Simulation summary

formula	symmetry	system	theory	remark	result	experimental value
TaYBa$_{2}$O$_{6}$	Fm$\bar{3}$m	-	r²SCAN, of the electrons alone, at long wavelengths	-	index of refraction (n) 2.060; birefringence Δn 0.000	-
AsTeI	P-3m1	-	r²SCAN+rVV10	-	theoretical Kane energy E$_{P}$ of the lowest direct interband transition 0.52 eV	-
ZnMgCs$_{2}$Cl$_{6}$	Fm$\bar{3}$m	-	HSE06	-	theoretical E$_{gap}$ 4.02 eV	-
ordered In$_{0.5}$Ga$_{0.5}$I	Amm2	-	r²SCAN+rVV10	-	formation energy per atom -0.41 eV per atom	-
BaAu3Ge	I4mm	-	PBE	-	theoretical E$_{gap}$ 0.00 eV	-
RhThH$_{6}$	F$\bar{4}$3m	-	r2SCAN	-	theoretical E$_{gap}$ 0.00 eV	-
Hf2BiH2	P-3m1	-	rev-vdW-DF2	-	formation energy per atom -0.21 eV per atom	-
Al$_{2}$AgCa	R$\bar{3}$m	-	PBEsol	-	net magnetization 0.00 Bohr magnetons per atom	-
LiNi2CrO4	P2/m	-	r²SCAN+U	-	electron effective mass for density of states calculations 2.05 m_0; minimum energy separation to the next conduction band for states near the CBM 0.32 eV; minimum directional electron effective mass 0.74 m_0; vertical energy gap from the conduction band edge to the next band up 0.36 eV; density of states effective mass of holes m$_{dh}$ 1.24 m_0; smallest energy separation to the next band among states near the valence band maximum 0.62 eV	-
Sn$_{2}$Y$_{2}$Ca	P4/mbm	-	PBE	-	formation energy per atom -0.67 eV per atom	-
Zr$_{2}$MgCN$_{2}$	P$\bar{3}$m1	-	r2SCAN	-	net magnetization 0.00 Bohr magnetons per atom	-
GaNb$_{4}$ScSi$_{3}$	Pc	-	r2SCAN	-	theoretical density 6.37 g/cc; energy relative to competing phases 20 meV atom⁻¹; cohesion energy 5.91 eV per atom; density of states at the Fermi energy 0.21 per eV per atom	-
NbTiSbO$_{6}$	P2$_{1}$/c	-	HSE06	-	theoretical E$_{gap}$ 3.13 eV	-
Pt$_{3}$PdRhBa	P$\bar{6}$m2	-	r²SCAN, from the optical spectrum	-	conduction-electron plasma energy 4.00 eV	-
ordered AlSb$_{0.4}$As$_{0.6}$	I$\bar{4}$m2	temperature: 300	Boltzmann equation in PET-MAD (on a structure that the potential relaxed and DFT didn't)	-	Tr(κ$_{L}$)/3 at 300 K (BTE, ML interatomic potential) 31.70 W m-1 K-1; highest principal lattice thermal conductivity at 300 K from the Peierls–Boltzmann equation with a machine-learned force field 37.00 W m-1 K-1; lattice thermal conductivity along the least conductive direction at 300 K (BTE, machine-learned potential) 21.1 W m-1 K-1; max/min LTC anisotropy at 300 K (MLIP-BTE) 1.76; average isotopically pure lattice thermal conductivity at 300 K (BTE, machine-learning potential) 32.10 W m-1 K-1; average phonon linewidth-to-frequency ratio at 300 K from the Boltzmann transport equation with a machine-learned interatomic potential 0.3 %	-
HfPbTl$_{2}$S$_{4}$	C2/c	-	r²SCAN+rVV10	-	m$_{h}$* along the heaviest direction 0.64 m_0; separation ΔE between the top valence band and the next lower band at the hole band edge 0.96 eV; minimum energy separation to the next conduction band for states near the CBM 0.88 eV; smallest energy separation to the next band among states near the valence band maximum 0.70 eV	-
GaPdSr	Pnma	-	r2SCAN	-	net magnetization 0.00 Bohr magnetons per atom	-
BiRhLa	F$\bar{4}$3m	-	PBE	-	cell volume per atom 27.3 A^3/atom	-
PdPbTe	P2$_{1}$3	-	r2SCAN	-	theoretical density 9.74 g/cc; energy relative to competing phases 46 meV atom⁻¹; cohesion energy 3.45 eV per atom; density of states at the Fermi energy 0.31 per eV per atom	-
Al$_{2}$Pb$_{2}$O$_{5}$	C2/c	-	r²SCAN, of the electrons alone, at long wavelengths	-	index of refraction (n) 2.000; birefringence Δn 0.105	-
Zn$_{3}$Rh$_{2}$Y	Cmmm	-	r2SCAN	-	theoretical density 8.30 g/cc; energy relative to competing phases 20 meV atom⁻¹; density of states at the Fermi energy 0.42 per eV per atom	-
Zr$_{2}$ZnNaF$_{11}$	C2/m	-	HSE06, on the structure from r²SCAN, of the electrons alone, at long wavelengths	-	refractive index from the HSE06 hybrid functional 1.459; Δn (HSE06) 0.015	-
AlSCl	Pmn2$_{1}$	-	r²SCAN+rVV10	-	net magnetization 0.00 Bohr magnetons per atom	-
Co2FeAl	Fm-3m	-	r2SCAN	-	theoretical density 7.36 g/cc; energy relative to competing phases -8 meV atom⁻¹; cohesion energy 4.82 eV per atom; density of states at the Fermi energy 0.23 per eV per atom	-
Mg9Pd2Pb	P4/mmm	-	r2SCAN	-	α$_{sol}$ (flat surface) 21 %; −ε′/ε″ (532 nm) 1.57; reflectivity R(λ = 532 nm) 80 %; visible light transmission (VLT) at 10 nm film thickness 20 %	-
AlNiZr	P$\bar{6}$2m	wavelength: 633, thickness: 10	r²SCAN, from the optical spectrum	-	conduction-electron plasma energy 2.92 eV	-
GaReGe	I4mm	-	r2SCAN	-	theoretical E$_{gap}$ 0.09 eV	-
BiBrF$_{2}$	Aem2	-	HSE06 with spin-orbit coupling	-	single-axis share of the spin texture at the conduction band minimum in HSE06 100 %; spin splitting at the bottom of the conduction band with the HSE06 hybrid functional 295 meV; E$_{g}$ (HSE06+SOC) 2.20 eV; HSE06 share of the spin texture along one axis near the VBM 100 %; HSE06 spin splitting at the valence band maximum 2 meV; Rashba parameter at the conduction band minimum (HSE06) 0.96 eV Å	-
cubic In$_{2}$Ge$_{2}$O$_{7}$	-	-	HSE06	-	theoretical E$_{gap}$ 3.16 eV	In2Ge2O7 (C2/m): band gap 4.43 eV
Cs$_{4}$Te$_{2}$Se$_{3}$S	P1	-	G0W0 with the Wannier-Mott model (from r²SCAN)	with the binding by the Wannier-Mott model	theoretical optical band gap (G0W0-BSE) 1.88 eV	-
HfPbO$_{3}$	R3c	-	HSE06	-	cell volume per atom 14.4 A^3/atom	HfPbO3 (Pbam): volume 13.97 Å³/atom (diffraction)
Al$_{2}$MgSe$_{2}$S$_{2}$	R$\bar{3}$m	-	r2SCAN	-	ε$_{∞}$ (r2SCAN) 4.86	-